DFT results

ScBi2FeO6 (R3) (+1.5% uniaxial strain parallel to [0001]) was studied in DFT (PBEsol) (remark: not the ground state), where its volume per atom equals 13.1 Å3/atom. ZnSiO3 (zinc metasilicate) (C2/m) was studied in CHGNet 0.3.0 (machine-learned potential), where its volume per atom equals 9.8 Å3/atom. When ZnSiO3 (C2/c) is measured, the volume is 11.05 Å³/atom (diffraction). Hf3NbO8 (P-4m2) (+2% biaxial strain in the (001) plane) was studied in DFT (PBE), where its volume per atom equals 11.6 Å3/atom. Ca2Zr2Ni3O8 (I4/mmm) was studied in DFT (PBEsol), where its volume per atom equals 12.0 Å3/atom. ZrTaWN3 (P3m1) (at 5 GPa) was studied in r2SCAN meta-GGA, where its volume per atom equals 10.8 Å3/atom. CsKSnN2 (P-4m2) was studied in PET-OMat-S (machine-learned potential), where its volume per atom equals 27.3 Å3/atom. CdGa2Se4 (cadmium gallium selenide) (C2) was studied in PET-OMat-S (machine-learned potential), where its volume per atom equals 27.1 Å3/atom. Experiment gives CdGa2Se4 (I-4) a volume of 25.28 Å³/atom (diffraction). Sr2HfSnO6 (C2/m) (-1% equibiaxial strain in (001)) was studied in DFT (PBE), where its volume per atom equals 13.6 Å3/atom. Within DFT (PBEsol), stannite Cu2CdSiTe4 (I-42m) is found to have a volume per atom of 27.4 Å3/atom. WZ aluminum arsenide (-2.4% uniaxial strain parallel to [11-20]) was studied in GFN1-xTB (tight binding), where its volume per atom equals 21.5 Å3/atom. Experiment gives unstrained AlAs (F-43m) a volume of 22.67 Å³/atom (diffraction). ScNO4 (I-4) was studied in DFT (PBEsol), where its volume per atom equals 10.0 Å3/atom. CdZnSSe (P3m1) (-0.5% equibiaxial strain in (0001)) was studied in DFT (PBEsol), where its volume per atom equals 23.9 Å3/atom. Within PBE+D3(BJ), TiSSe (P6_3mc) is found to have a volume per atom of 19.9 Å3/atom. Janus SnSSe (P3m1) (P3m1 order with 50% unlike pairs) was studied in r²SCAN+D3(BJ), where its volume per atom equals 24.6 Å3/atom. GeSi3O8 (P3) (-2.4% equibiaxial strain in (0001)) was studied in PET-OMAD-S (machine-learned potential), where its volume per atom equals 15.6 Å3/atom. Within MACE-MPA-0 (machine-learned potential), Ni4GeSi3 (P2_1) (at 4 GPa) is found to have a volume per atom of 12.2 Å3/atom.